- cubic CsMnO2 (space group Fd-3m): MACE-MPA-0 (machine-learned potential) volume 21 A^3/atom
- SeOH2 (space group Pca21), at 4.5 GPa: RS-DDH calculated energy gap 3.4 eV
- rhombohedral VPt2Al4 (space group R-3m), +3% [1-100] uniaxial strain: r²SCAN (remark: not the ground state; doubtful: the result may have an error that comes from the set-up or the analysis) highest spin moment of any atom 2.327 Bohr magnetons
- monoclinic Na6Si2O7 (space group C2/m): MACE-MPA-0 (machine-learned potential) softest optical mode frequency at q = 0 (negative if unstable) -35.12 cm⁻¹
- monoclinic Cu2HgGa2S5 (space group Cm): r²SCAN CBM effective mass 0.12 m_0
- tetragonal SO2 (space group P4_2/mnm): r²SCAN+D3(BJ) volume 10 A^3/atom; vs lab value: SO2 (Aea2): volume 18.45 Å³/atom (143 K, diffraction)
- BaMg2O3 (space group Immm): GGA-PBEsol volume 13 A^3/atom
- BiSe2 (space group C2/m), -2.4% uniaxial strain along [010]: rev-vdW-DF2 calculated smallest direct gap 0.606 eV
- orthorhombic PbSnS2 (space group Amm2): r²SCAN+rVV10 CBM effective mass 0.22 m_0
- rhombohedral Al4Nb3C6 (space group R-3m): BLYP (remark: doubtful: it includes the strain energy of another functional's geometry) E_f -0.5 eV per atom
- orthorhombic Pb3SnSeTe2S (space group Fmm2): r²SCAN50 (remark: doubtful: it includes the strain energy of another functional's geometry) relative energy vs. the Pmm2 ordering with 46% heteroatomic pairs -19.97 meV atom⁻¹
- orthorhombic C6H3I3 (space group P2_12_12_1): PET-MAD-S 1.6+D3(BJ) (machine-learned potential) softest optical mode frequency at q = 0 (negative if unstable) 15.11 cm⁻¹
- CaAu4In2 (space group I4/mmm), -2% biaxial strain in the (100) plane: r²SCAN volume 20 A^3/atom
- trigonal ordered BaI1.5Br0.5 (space group P-3m1): r²SCAN harmonic mean of the directional hole effective masses 0.794 m_0
- ZnY2GeN4 (space group I-42m): LDA calculated energy gap 0.6 eV
- CaSc2O4 (space group Fd-3m): HSE06 Hill-averaged Poisson ratio 0.331, longitudinal wave velocity of the polycrystalline aggregate 7.963 km/s, vt (polycrystal) 4.005 km/s, Debye temperature from elastic wave velocities 564.7 K
- La3BiSe2 (space group P-3m1), at 1.5 GPa: vdW-DF2 DOS within ~0.2 eV of EF 0.642 states/eV per atom
- monoclinic ordered GeSe0.25Te0.75 (space group Pm): r²SCAN volume 27 A^3/atom
- tetragonal RuNi2Pt2Pd (space group I-4m2): r²SCAN (remark: doubtful) E_f 0.0 eV per atom
- Cd2HgZn2Te5 (space group R3m), R3m order with 40% unlike pairs: PET-OMat-S (machine-learned potential) volume 34 A^3/atom
- tetragonal Pd8Ag (space group I4/mmm), +1.2% (001) biaxial strain: r²SCAN volume 15 A^3/atom
- Hf2Te3SCl4 (space group Cm): SevenNet-l3i5+D3(BJ) (machine-learned potential) E_f -1.3 eV per atom
- Ir3Zn4 (space group R-3m): PET-OMat-S (machine-learned potential) volume 15 A^3/atom
- Ti3W2 (space group R-3m): r²SCAN volume 16 A^3/atom